First-principles data

AlSb (F-43m), [111] axis strained uniaxially by -3% / GGA-PBE / volume: 30 Å³/atom [expt.: unstrained AlSb (F-43m): volume 28.86 Å³/atom (diffraction)]
Ba3HfTi2O9 (P4mm) / MACE-MPA-0 (machine-learned potential) / formation energy: -3.3 eV/atom
IIn2P (P3m1), at 1.5 GPa / PBE+D3(BJ) / volume: 27 Å³/atom
Sb4SeTe5 (R-3m) / r2SCAN+D3(BJ) (remark: doubtful: it includes the strain energy of another functional's geometry) / formation energy: -0.2 eV/atom
NbO5Ta (P1), P1-ordered, unlike-pair fraction 67% / MACE-MPA-0 (machine-learned potential) / formation energy: -2.9 eV/atom
CdCuPdSr (F-43m) / SevenNet-0 (machine-learned potential) / lowest optical phonon at the zone centre (negative if imaginary): 16.72 cm⁻¹
AuPd (R-3m), ε_biax = +2.25% in the (0001) plane / EAM (force field) / volume: 16 Å³/atom
half-Heusler NbFeBi (F-43m) / r²SCAN / computed smallest direct gap: 1.518 eV